GGA-PBE predicts that the (0001) eta-Ni3Ti surface (slab thickness = 6.2 Å) has an average nearest-neighbor distance of 2.502 Å, a film thickness (nucleus to nucleus) of 4.096 Å and a separation of the closest pair of atoms of 2.492 Å.
WC gives a neutral Ta-site vacancy in a sheet of S2Ta (36-atom simulation cell) (remark: doubtful) an average DOS within approximately ±0.4 eV of the Fermi level of 0.597 states/eV per atom.
As measured, CdTe (P63mc) has a = 4.57, c = 7.47 Å and a density of 5.9 g/cm³ (wurtzite, 300 K). GGA-PBE gives wurtzite CdTe in P6_3mc, hexagonal a unit-cell edge length a of 4.676 Å, a c-axis lattice parameter of 7.666 Å, a D_calc of 5.492 g/cm^3, an average nearest-neighbor distance of 2.866 Å and a separation of the closest pair of atoms of 2.866 Å.
When GaSb (F-43m) is measured, the work function is 4 eV (single crystal, (100) face, p-type). r²SCAN predicts that the (100) tetragonal GaSb surface in I-4m2, tetragonal (slab thickness = 11.1 Å) has a workfunction of 4.53 eV.
GGA-PBEsol predicts that monoclinic Al2AsGaInP3 in Pm, monoclinic has a ΔHf of -0.39 eV per atom.
LDA gives orthorhombic MoN2Nb in Pmm2, orthorhombic a ΔHf of -1.18 eV per atom.
LDA predicts that orthorhombic NbO8Zr3 in Pmm2, orthorhombic has a unit-cell edge length a of 3.533 Å, a b lattice parameter of 7.057 Å and a c-axis lattice parameter of 5.053 Å.
GGA-PBEsol gives substitutional Zn on the Mg site (site 3 of 3) in hexagonal LiMg7 in P-6m2, hexagonal ((0001)-oriented, in-plane biaxial strain of +0.5%, 1 of 21 sites doped) a substitution energy of 0.08 eV.
GGA-PBEsol predicts that the (110) CsCl-type AlFe surface (slab thickness = 4.0 Å) has a spin polarisation in the vicinity of the Fermi level of -47.53 %.
SevenNet-0 (machine-learned potential) predicts that a neutral Li-site vacancy in inverse perovskite BaH3Li (relative to the pure elements, supercell of 40 atoms) has a defect formation energy of 1.70 eV.
GGA-PBEsol gives tetragonal CaF4Mg in P4/mmm, tetragonal (remark: doubtful: it includes the strain energy of another functional's geometry) a mixing enthalpy with respect to Fm-3m CaF2 and Fm-3m MgF2 of 40.13 meV/atom.
In the lab, O3SrTi (Pm-3m) shows a volume of 11.85 Å³/atom (diffraction). GGA-PBEsol gives cubic O3SrTi in Pm-3m, cubic a V/N of 11.9 Å3/atom.
HSE gives neutral interstitial H in trigonal MgSSeZn in P3m1, trigonal (36-atom simulation cell) a calculated largest eigenvalue gap in the neighborhood of the Fermi level of 1.597 eV, a calculated HOMO-LUMO energy gap ΔEHL of 0.574 eV, a total magnetic moment per cell of 1 μ_B and a largest local spin magnetic moment μ_spin of 0.187 μ_B.
GGA-PBEsol gives Sc2TaNbO8 in C222 a bulk modulus K of 174 GPa.
LAK gives a neutral Sb-on-Al antisite (site 4 of 6) in Al2AsSb in P1 (24-atom cell, from the pure elements) (remark: doubtful: it includes the strain energy of another functional's geometry) a defect formation energy of 2.63 eV.
LDA predicts that cubic Au in Fm-3m, cubic (remark: doubtful) has an average DOS within approximately ±0.4 eV of the Fermi level of 0.344 states/eV per atom.